Computed values

Tl2HfS3 (thallium hafnium sulfide) in P2_1/m
functional: HSE06
calculated energy gap: 1.4 eV

ScInF6 (scandium indium fluoride) in R-3
functional: r²SCAN+U
calculated energy gap: 6.9 eV

U3O8 (uranium(V,VI) oxide) in Cmmm
functional: r²SCAN+U
calculated energy gap: 1.3 eV
experimental value: U3O8 (Amm2): band gap = 1.89 eV (film, UV-vis spectroscopy)

AlTaP2N6 in C2/c
functional: r2SCAN
calculated energy gap: 1.4 eV

NaRuIrO6 (sodium ruthenium iridium oxide) in P312
functional: r²SCAN+rVV10
calculated energy gap: 0.5 eV

Na2Se (sodium selenide) in Pnma
functional: r²SCAN+rVV10
calculated energy gap: 2.4 eV

Ca4FeO5 in C2/m
functional: r²SCAN+U
calculated energy gap: 2.6 eV

Sr2N (strontium subnitride) in R-3m
functional: r²SCAN+rVV10
calculated energy gap: 0.0 eV